formula; space group; theory; result; measured
Ga2AlInP4; Pm, #6; PBEsol; "crystallographic density D_x 3.921 g/cc; average nearest-neighbor distance ⟨d_NN⟩ 2.379 Å; unit-cell parameter a 7.862 Å; b-axis lattice constant 3.927 Å; cell length c 11.12 Å; angle between the a and c axes of the conventional cell 90.08 deg"; -
Ga3P2N; Cmc21; PBEsol; "crystallographic density D_x 4.732 g/cc; average nearest-neighbor distance ⟨d_NN⟩ 2.096 Å; unit-cell parameter a 10.86 Å; b-axis lattice constant 6.236 Å; cell length c 5.908 Å; avg. distance from N to its 4 NNs 1.980 Å"; -
Al6Sb5As; P31m; PBEsol; "crystallographic density D_x 4.158 g/cc; average nearest-neighbor distance ⟨d_NN⟩ 2.584 Å; unit-cell parameter a 7.430 Å; cell length c 7.063 Å; avg. distance from Sb to its 4 NNs 2.666 Å; avg. distance from As to its 4 NNs 2.486 Å"; -
HfZrTiGeO8; I-4, #82; PBE; "crystallographic density D_x 6.633 g/cc; average nearest-neighbor distance ⟨d_NN⟩ 1.881 Å; unit-cell parameter a 4.948 Å; cell length c 10.60 Å; avg. distance from Ge to its 4 NNs 1.791 Å; avg. distance from Ti to its 4 NNs 1.863 Å"; -
MgZnSnGeO6; R3, #146; PBEsol; "crystallographic density D_x 5.878 g/cc; average nearest-neighbor distance ⟨d_NN⟩ 1.954 Å; unit-cell parameter a 5.153 Å; cell length c 13.89 Å; avg. distance from Sn to its 6 NNs 2.073 Å; avg. distance from Ge to its 6 NNs 1.932 Å"; -
Na3In2CoO6; C2/m, #12; PBEsol; "crystallographic density D_x 5.484 g/cc; average nearest-neighbor distance ⟨d_NN⟩ 2.096 Å; unit-cell parameter a 5.433 Å; b-axis lattice constant 9.404 Å; cell length c 5.672 Å; angle between the a and c axes of the conventional cell 108.6 deg"; -
ScInSi2O7; C2, #5; PBEsol; "crystallographic density D_x 4.197 g/cc; average nearest-neighbor distance ⟨d_NN⟩ 1.720 Å; avg. distance from In to its 6 NNs 2.180 Å; avg. distance from Sc to its 6 NNs 2.116 Å"; -
Sn4S2TeSe5; Pm, #6; PBE+D3(BJ); "crystallographic density D_x 5.748 g/cc; average nearest-neighbor distance ⟨d_NN⟩ 2.703 Å; unit-cell parameter a 6.639 Å; b-axis lattice constant 3.817 Å; cell length c 12.10 Å; angle between the a and c axes of the conventional cell 90.89 deg"; -
Cu3Ni; Pm-3m, #221; PBEsol; "crystallographic density D_x 9.385 g/cc; average nearest-neighbor distance ⟨d_NN⟩ 2.498 Å; avg. distance from Cu to its 12 NNs 2.498 Å; avg. distance from Ni to its 12 NNs 2.498 Å"; -
Ga4As3P; P-43m, #215; PBE; "crystallographic density D_x 4.832 g/cc; average nearest-neighbor distance ⟨d_NN⟩ 2.438 Å; unit-cell parameter a 5.685 Å; avg. distance from P to its 4 NNs 2.415 Å; avg. distance from As to its 4 NNs 2.478 Å"; -
RbNa3O12; I-42m; PBE; "crystallographic density D_x 2.478 g/cc; average nearest-neighbor distance ⟨d_NN⟩ 1.686 Å; unit-cell parameter a 8.337 Å; cell length c 6.679 Å; avg. distance from Na to its 8 NNs 2.651 Å; avg. distance from Rb to its 8 NNs 3.024 Å"; -
Sc10InGaN12; C2/m; PBE; "crystallographic density D_x 4.809 g/cc; average nearest-neighbor distance ⟨d_NN⟩ 2.232 Å; unit-cell parameter a 11.09 Å; b-axis lattice constant 6.397 Å; cell length c 9.536 Å; angle between the a and c axes of the conventional cell 125.0 deg"; -
ferroelectric orthorhombic zirconia; -; PBEsol; "crystallographic density D_x 6.070 g/cc; average nearest-neighbor distance ⟨d_NN⟩ 2.068 Å; unit-cell parameter a 5.258 Å; b-axis lattice constant 5.054 Å; cell length c 5.074 Å; avg. distance from Zr to its 7 NNs 2.156 Å"; "a = 5.26, b = 5.068, c = 5.077 Å (diffraction, on the paper's own axes); ZrO2 (phase not stated): density 6.1 g/cm³ (ceramic, hot isostatically pressed)"
BaSrRuSnO6; I-4; PBE; "crystallographic density D_x 6.562 g/cc; average nearest-neighbor distance ⟨d_NN⟩ 2.161 Å; unit-cell parameter a 5.758 Å; cell length c 8.255 Å; avg. distance from Sr to its 8 NNs 2.735 Å; avg. distance from Ba to its 8 NNs 2.808 Å"; -
LiMg2Ag3; P-3m1, #164; PBE; "crystallographic density D_x 5.894 g/cc; average nearest-neighbor distance ⟨d_NN⟩ 2.824 Å; unit-cell parameter a 4.641 Å; cell length c 5.728 Å; avg. distance from Mg to its 8 NNs 2.854 Å; avg. distance from Li to its 8 NNs 2.841 Å"; -
Cs3RbLi2In2Cl12; R3m, #160; r2SCAN; "crystallographic density D_x 3.440 g/cc; average nearest-neighbor distance ⟨d_NN⟩ 2.755 Å; unit-cell parameter a 7.300 Å; cell length c 36.18 Å; avg. distance from Cs to its 12 NNs 3.680 Å; avg. distance from Rb to its 12 NNs 3.674 Å"; -